ScOs3B4 (Cmcm): calculated and measured properties

Volume
- calculated, r2SCAN+rVV10: 10.61 Å³/atom
- calculated, r2SCAN: 10.67 Å³/atom
- calculated, PBE: 10.78 Å³/atom
- experiment: 10.68 Å³/atom (diffraction)